## tetragonal Ag1 Au1 S1 (P4$_{1}$22)
r2SCAN results
formation energy: -0.11 eV per atom

## YbTaO4 (C2/c), U: 5, valence: 3
r2SCAN+U, with Yb³⁺ and U = 5 eV results
position of the highest filled 4f level by r2SCAN+U: -2.8 eV
position of the lowest empty 4f level by r2SCAN+U: 3.1 eV

## orthorhombic Cu2 O3 Pb1 (Cmme)
r2SCAN results
density: 8.24 g/cm³
energy above competing phases: 33 meV/atom
cohesive energy: 4.08 eV/atom

## trigonal Al1 As1 O3 (P-31m)
r2SCAN+rVV10 results
volume: 15.5 Å³ per atom

## UFeSi2 (Pnma)
r2SCAN results
volume: 16.3 Å³ per atom

## hexagonal Ba3 Bi2 Ca3 In1 (P-62m), element: F
r2SCAN+rVV10 results
calculated band gap once filled with F: 0.17 eV

## monoclinic Co1 F6 Mn1 (C2)
r2SCAN+U results
density: 3.88 g/cm³

## monoclinic Ge2 Se5 Tl2 (C2/c)
HSEsol results
calculated least direct gap: 2.23 eV
density: 6.07 g/cm³
energy above competing phases: -13 meV/atom
lab value: density 6 g/cm³ (Tl4Ge4S10 type, X-ray density, X-ray diffraction)

## Rb2MnICl3 (I4mm)
r2SCAN+U+rVV10 fit to orders results
magnon bandwidth by the fit to orders: 10 meV
Curie-Weiss temperature by the fit to orders: -104 K
magnon speed by the fit to orders: 5.3 km/s

## orthorhombic Li2 O4 Te1 (Cmmm)
r2SCAN+rVV10 results
volume: 11.0 Å³ per atom
lab value: Li2 O4 Te1 (P4122): volume 10.82 Å³/atom (diffraction)

## trigonal In1 K2 Li3 Te4 (P-3m1)
HSEsol results
magnetic moment: 0.00 μB per atom

## HfSe2 (P42/mnm)
r2SCAN results
volume: 26.0 Å³ per atom

## orthorhombic O7 P2 V1 (Fdd2)
r2SCAN+rVV10 results
formation energy: -2.44 eV per atom

## SiClF3 (R3m)
r2SCAN results
density: 1.85 g/cm³
energy above competing phases: 20 meV/atom
cohesive energy: 4.60 eV/atom

## LaFeGe3 (I4mm), no spin
r2SCAN results
density: 7.30 g/cm³
cohesive energy: 4.47 eV/atom
states at Fermi level: 0.48 per eV per atom

## orthorhombic Fe1 H2 Mn1 O4 (Pmn2$_{1}$)
r2SCAN results
magnetic moment: 0.00 μB per atom